Simulation summary

formula	symmetry	case	experimental value	functional	remark	result
MoW₄Ta₅	P4/mmm	+3% uniaxial strain along [110]	-	optB88-vdW	-	DOS within ~0.2 eV of EF 0.656 states/eV per atom
C₄H₁₀N₂O₄	P2₁2₁2₁	-	volume 8.11 Å³/atom (diffraction)	HSE06+D3	-	mean atomic volume 7.8 Å^3/atom
Al₂In₂PbSrTe₈	P422	-	-	PET-MAD-S 1.6 (machine-learned potential)	without LO-TO splitting	highest phonon wavenumber at q = 0 (without LO–TO splitting) 322 cm-1
ScInN₂	P3m1	-	-	HSE06	-	calculated electronic band gap 1.74 eV
tin monoxide	Pmn2₁	-1.5% biaxial strain in the (100) plane	unstrained SnO (P4/nmm): volume 17.46 Å³/atom (diffraction)	rev-vdW-DF2	-	mean atomic volume 18.5 Å^3/atom
Al₃Pd₂	P6₃/mmc	-	-	optB88-vdW	doubtful: it includes the strain energy of another functional's geometry	heat of formation -0.62 eV/atom
Fe₂Se₃O₁₂	P2₁/c	-	-	HISS	not the ground state	net magnetic moment μ 0.59 μ_B/atom
AlCu₃Nb	Cmcm	-0.75% uniaxial strain along [001]	-	HSE12	-	DOS within ~0.2 eV of EF 0.331 states/eV per atom
Pb3TeSeI2	Cm	-	-	SevenNet-0 (machine-learned potential)	-	lowest zone-center optical phonon frequency (negative if imaginary) 28.46 cm-1
ZrNbGaC	P-6m2	-	-	GGA-PBEsol	-	compression modulus 166 GPa
AlAuMg₂Te₄	I4̄2m	-	-	MACE-MPA-0 (machine-learned potential)	-	heat of formation -0.60 eV/atom
SnTiHfS₆	R3̄	+0.75% uniaxial strain along [11-20]	-	HSE06+D3	-	mean atomic volume 22.2 Å^3/atom
PbNi₄La	Cmmm	-	-	RPA@r²SCAN	doubtful: it includes the strain energy of another functional's geometry	heat of formation -0.17 eV/atom
magnesium orthosilicate	C2/m	-	Mg2SiO4 (forsterite, Pnma): band gap 8.8 eV (298 K, approximate value)	HSE06	-	calculated electronic band gap 6.13 eV
MgPb₄Se₃Te₂	R3̄m	-	-	LDA	-	harmonic average of the effective mass of holes over crystal directions 0.140 m₀
Ta₄Li₃KO₁₂	Im3̄	-	-	r²SCAN	doubtful	harmonic average of the effective mass of holes over crystal directions 2.307 m₀